LaV₂Al₂₀ (Fd3̄m, cubic) by vdW-DF3-opt2 -> P-wave velocity 7.11 km s⁻¹, transverse speed of sound 4.23 km s⁻¹, Debye temperature 545 K; vs measured: Debye temperature = 430 K (CeCr2Al20-type cubic, powder, calorimetric, heat capacity)
cubic spinel ZnGa₂O₄, geometry: r2SCAN by B3LYP -> calculated smallest direct gap 4.93 eV
zinc-blende AlP (F4̄3m, cubic) by PBE -> bulk modulus 82 GPa; vs measured: bulk modulus = 95 GPa
MnIrSn (F-43m) by r2SCAN -> spin magnetic moment of Mn 3.92 Bohr magnetons
Nb2SnC MAX phase (P63/mmc) by PBE -> bulk modulus 162 GPa; vs measured: bulk modulus = 180 GPa (211 MAX phase, hexagonal, powder, 300 K, high-pressure synchrotron XRD in DAC)
FeGe₂ (I4/mcm, tetragonal) by PBE -> heat of formation -0.07 eV atom⁻¹
trigonal SbI₃ by r2SCAN -> volume per atom 44.3 Å³/atom; vs measured: volume = 42.20 Å³/atom (diffraction)
Li₃NiCoMnO₆ (C2, monoclinic) by r2SCAN -> calculated VBM–CBM gap 1.68 eV
B3 BeS by r2SCAN -> calculated VBM–CBM gap 3.59 eV; vs measured: band gap = 5.5 eV
Tl₂CeP₂S₇ (P2₁/c, monoclinic) by HSE06, corrected for spin-orbit coupling -> calculated VBM–CBM gap 3.20 eV
Tl₃VS₄ (I4̄3m, cubic), lattice parameters and atomic positions from r2SCAN+rVV10 by r2SCAN0 -> calculated smallest direct gap 3.61 eV; vs measured: band gap = 1.76 eV (cubic, photoconductivity)
Pb₃BiV₃O₁₂ (Cc, monoclinic) by r2SCAN -> E_coh 5.20 eV atom⁻¹